Simulation summary

| crystal | symmetry | case | method | remark | result | measured |
|---|---|---|---|---|---|---|
| wurtzite ZnO | - | +1.6% biaxial strain parallel to (10-10) | PBEsol | - | calculated E_g^dir 0.641 eV | unstrained ZnO (P63mc): band gap = 3.37 eV (powder, 10 K, photoluminescence) |
| LaPdCo4 | Cmmm | - | PBEsol | - | lowest q = 0 optical phonon frequency ν_opt (minus sign if imaginary) 59.93 cm-1 | - |
| MgNiO2 | Pmmm | -3% uniaxial deformation along [001] | TASK | - | net spin moment 0.00 μB per atom | - |
| ilmenite-type ZnGeO3 | - | (11-20) in-plane biaxial strain of +3%, no out-of-plane cell relaxation | PET-OMat-S (machine-learned potential) | - | elastic strain energy 18.29 meV atom⁻¹; mean in-plane normal stress in the tension-positive convention 8.488 GPa | - |
| CsCuO | Cmcm | - | HSE06 | - | calculated E_g^dir 2.463 eV | - |
| Ca3W2P6 | I4/mmm | - | r2SCAN | without LO-TO splitting | highest Γ-point phonon frequency 486 cm-1 | - |
| InB3Sb4 | Cm | - | r2SCAN+rVV10 | - | density of states N(E) averaged over approximately E_F ± 0.2 eV 0.083 states/eV per atom | - |
| W4Cr | I4/m | - | r2SCAN | - | lowest q = 0 optical phonon frequency ν_opt (minus sign if imaginary) 142.3 cm-1 | - |
| CuPN2 | I-42d | - | LDA | - | volume per atom 9.3 Å^3/atom | - |
| Pb2Cd2S3Te | Pm | +3% uniaxial deformation along [010] | r2SCAN+SOC | - | volume per atom 30.6 Å^3/atom | - |
| AgAlO2 | P63/mmc | -1% biaxial strain parallel to (0001) | r2SCAN | without LO-TO splitting | highest Γ-point phonon frequency 820 cm-1 | unstrained AgAlO2 (3-layer polytype, R-3m): highest zone-centre phonon = 711 cm⁻¹ (powder, Raman) |
| RbCdYBrCl5 | P1 | - | LAK | doubtful: it includes the strain energy of another functional's geometry | mixing energy relative to RbCdYBr6 and RbCdYCl6 in the P312 structure -1.477 meV atom⁻¹ | - |
| B3As2Sb | Imm2 | - | optB86b-vdW | - | calculated band gap 0.84 eV | - |
| V10InGa | C2/m | +2% biaxial strain in the (100) plane | PET-OMAD-S (machine-learned potential) | - | elastic strain energy 7.761 meV atom⁻¹; mean in-plane normal stress in the tension-positive convention 4.475 GPa | - |
| TiMoNiAl | F-43m | - | optB88-vdW | - | lowest q = 0 optical phonon frequency ν_opt (minus sign if imaginary) 171.8 cm-1 | - |
| TeSeO4 | C2221 | - | r2SCAN+D3(BJ)-ATM | - | harmonic average of the effective mass of holes over crystal directions 2.251 m0 | - |
| La3Se2SF3 | R32 | - | r2SCAN+SOC | - | volume per atom 20.9 Å^3/atom | - |
| RbTlHfF6 | P312 | - | r2SCAN | - | formation energy from the elements -3.39 eV per atom | - |
| Sc6Sn2O | Fm-3m | - | PBEsol | without LO-TO splitting | highest Γ-point phonon frequency 408 cm-1 | - |
| Rb2SeCl4I2 | I4/m | - | r2SCAN | doubtful | harmonic average of the effective mass of holes over crystal directions 1.781 m0 | - |
| RuIr2Cu | P4/mmm | - | r2SCAN | - | volume per atom 13.4 Å^3/atom | - |
| ordered GaSb0.5As0.5 | R3m | 2:2 superlattice | PBEsol | - | volume per atom 25.6 Å^3/atom | - |
| Mg2Cd3S4Se | R3m | - | MACE-MPA-0 (machine-learned potential) | - | C44 12.59 GPa; polycrystalline Poisson's ratio ν (Hill average) 0.363; v_L (polycrystal) 4.288 km s⁻¹; aggregate shear-wave velocity V_S 1.989 km s⁻¹; Debye characteristic temperature from elastic data 225.6 K | - |
| MgInAlO4 | R3m | +1% uniaxial deformation along [0001] | HSE06 | - | calculated E_g^dir 4.497 eV | - |
| zinc-blende BP | F-43m | - | r2SCAN | - | unit-cell edge length a 4.532 Å; theoretical density 2.982 g/cm3; nearest-neighbor distance averaged over all atoms 1.962 Å; minimum first-shell coordination distance d_min of P 1.962 Å; longest P bond length in the first coordination shell 1.962 Å | a = 4.537 Å (zinc blende), density = 2.9 g/cm³ (sphalerite, low-temperature form) |
| ZrHf2SSe5 | P3m1 | - | rVV10 | - | formation energy from the elements -1.36 eV per atom | - |
| ordered Pt5Si0.5Ge0.5 | P-1 | - | r2SCAN+SOC | - | formation energy from the elements -0.18 eV per atom | - |
| CdLaPt2Al2 | P-3m1 | - | r2SCAN | - | lowest q = 0 optical phonon frequency ν_opt (minus sign if imaginary) 74.98 cm-1 | - |
| CdGa2O4 | P-42m | - | r2SCAN+D3(BJ) | doubtful: it includes the strain energy of another functional's geometry | formation energy from the elements -1.69 eV per atom | CdGa2O4 (cubic): formation enthalpy = -1355.6 kJ/mol (298 K) |
| LaTiAlGe2 | I-4m2 | - | r2SCAN | doubtful: the average over energy may be far from the value at the Fermi level itself, and can even change the other way | density of states N(E) averaged over approximately E_F ± 0.2 eV 0.654 states/eV per atom | - |
| BeZnGe2As4 | I-4 | +1% uniaxial deformation along [110] | HSE06 | - | unit-cell edge length a 5.566 Å; c 11.02 Å; theoretical density 5.053 g/cm3; nearest-neighbor distance averaged over all atoms 2.341 Å; minimum first-shell coordination distance d_min of As 2.276 Å; longest As bond length in the first coordination shell 2.459 Å | - |
| VS2 | Pa-3 | in the MnS2 lattice | LDA | - | density of states N(E) averaged over approximately E_F ± 0.4 eV 0.904 states/eV per atom; spin polarization ratio near the Fermi energy 22.26 %; highest spin magnetic moment among all atomic sites 1.798 Bohr magnetons | - |